{"compound": "Cu3Au-type CdPt3", "system": "(001) plane strained biaxially by +1.6%", "method": "HSE06", "theoretical electronic band gap [eV]": 0.00}
{"compound": "tetragonal FePd2Cu intermetallic", "space_group": "P4/mmm, no. 123", "system": "uniaxial [001] strain of +0.75%", "method": "optPBE-vdW", "mean density of states in a window of roughly ±0.2 eV centred on EF [states/eV per atom]": 0.711, "mean Fermi velocity ⟨vF⟩ [10⁵ m/s]": 4.267, "spin polarisation in the vicinity of the Fermi level [%]": -55.91, "maximum site-projected spin moment [Bohr magnetons]": 3.004, "E_strained − E_unstrained [meV atom⁻¹]": 0.079, "uniaxial stress (+ tensile, − compressive) [GPa]": 0.462}
{"compound": "orthorhombic NaIn2I3 (sodium indium iodide)", "space_group": "Immm, no. 71", "method": "PBEsol", "V/N [Å^3/atom]": 37.5}
{"compound": "tetragonal ordered CuGa0.5Al1.5", "space_group": "P-4m2, no. 115", "method": "PBEsol", "elastic tensor component C33 [GPa]": 177.1, "elastic tensor component C44 [GPa]": 65.96, "unscreened plasma energy averaged over polarisation directions [eV]": 7.954, "Drude ħω_p (ab-plane component) [eV]": 8.042, "ωp ∥ c [eV]": 7.774, "direction-averaged ρλ [10⁻¹⁶ Ω m²]": 9.308}
{"compound": "cubic Mg2NiZn intermetallic", "space_group": "Fm-3m, no. 225", "method": "LDA", "V/N [Å^3/atom]": 14.5}
{"compound": "orthorhombic PtCd5 intermetallic", "space_group": "Cmmm, no. 65", "system": "constrained to the PtAu5 lattice", "method": "HSE06", "remark": "without LO-TO splitting", "highest-frequency Γ mode without LO–TO splitting [cm-1]": 192}
{"compound": "tetragonal MoPd6Zn intermetallic", "space_group": "P4/mmm, no. 123", "method": "MACE-MPA-0 (machine-learned potential)", "elastic tensor component C44 [GPa]": 98.20, "νH": 0.309, "longitudinal acoustic velocity (polycrystalline average) [km/s]": 5.044, "aggregate shear-wave velocity VS [km/s]": 2.653, "θD from the mean sound velocity [K]": 356.9}
{"compound": "monoclinic SnGe2Se6", "space_group": "C2/c, no. 15", "method": "PBEsol", "conduction-band effective mass [mₑ]": 0.21}
{"compound": "trigonal SrScAu2Ga2 intermetallic", "space_group": "P-3m1, no. 164", "method": "r2SCAN", "lowest optical-branch frequency at the BZ center (negative for an imaginary mode) [cm-1]": 63.54}
{"compound": "monoclinic CVMo", "space_group": "P2/m, no. 10", "method": "r2SCAN+SOC", "V/N [Å^3/atom]": 11.6}
{"compound": "trigonal NbMoSi2 (niobium molybdenum silicide)", "space_group": "P3m1, no. 156", "method": "r2SCAN", "V/N [Å^3/atom]": 15.5}
{"compound": "orthorhombic Lu3NbO7 (lutetium niobium oxide)", "space_group": "Cmcm, no. 63", "method": "r2SCAN+D3(BJ)-ATM", "enthalpy of formation [eV per atom]": -3.59}
{"compound": "cubic TaAl intermetallic", "space_group": "P213, no. 198", "method": "WC", "mean density of states in a window of roughly ±0.2 eV centred on EF [states/eV per atom]": 0.824}
{"compound": "cubic MgLiCuZn intermetallic", "space_group": "F-43m, no. 216", "method": "RPA@r2SCAN", "enthalpy of formation [eV per atom]": -0.05}
{"compound": "LuLi2GaS4", "space_group": "I-4", "method": "r2SCAN", "remark": "without LO-TO splitting", "highest-frequency Γ mode without LO–TO splitting [cm-1]": 358}
{"compound": "KTaO3", "space_group": "Pm-3m", "method": "PBEsol", "theoretical electronic band gap [eV]": 2.08, "observed": "band gap = 3.6 eV (powder, diffuse reflectance absorption spectroscopy)"}
{"compound": "orthorhombic BaRhGe3 (barium rhodium germanide)", "space_group": "Fmm2, no. 42", "method": "PBEsol", "mean density of states in a window of roughly ±0.4 eV centred on EF [states/eV per atom]": 0.426}
{"compound": "trigonal HfZrTiTe6 (hafnium zirconium titanium telluride)", "space_group": "P312, no. 149", "method": "LDA", "mean density of states in a window of roughly ±0.2 eV centred on EF [states/eV per atom]": 0.413}
{"compound": "tetragonal SrAgZnSi2 (strontium silver zinc silicide)", "space_group": "I-4m2, no. 119", "method": "HSE06", "V/N [Å^3/atom]": 19.8}
{"compound": "rhombohedral InB4NAs4", "space_group": "R3m, no. 160", "system": "(10-10) plane strained biaxially by +2.4%", "method": "r2SCAN", "E_strained − E_unstrained [meV atom⁻¹]": 16.03, "average in-plane stress (tensile positive) [GPa]": 7.190}
{"compound": "B2 NiAl", "space_group": "Pm-3m", "system": "+2% uniaxial strain along [110]", "method": "r2SCAN", "V/N [Å^3/atom]": 11.9, "observed": "unstrained NiAl (Pm-3m): volume = 11.96 Å³/atom (diffraction)"}
{"compound": "orthorhombic K2Se (potassium selenide)", "space_group": "Fdd2, no. 43", "method": "PBEsol", "⟨ε∞⟩": 3.654, "orientationally averaged refractive index in the long-wavelength limit": 1.912, "lowest optical-branch frequency at the BZ center (negative for an imaginary mode) [cm-1]": 21.44}
{"compound": "MgSeO4", "space_group": "I-4", "method": "r2SCAN", "V/N [Å^3/atom]": 18.5}
{"compound": "Ca2Pb3Bi2O2", "space_group": "P-4m2", "method": "PBEsol", "mean density of states in a window of roughly ±0.2 eV centred on EF [states/eV per atom]": 0.081, "Hill-averaged shear modulus GH [GPa]": 19.31, "modulus of elasticity (Hill average) [GPa]": 51.71, "elastic tensor component C11 [GPa]": 91.96, "elastic tensor component C12 [GPa]": 53.99, "elastic tensor component C13 [GPa]": 38.44}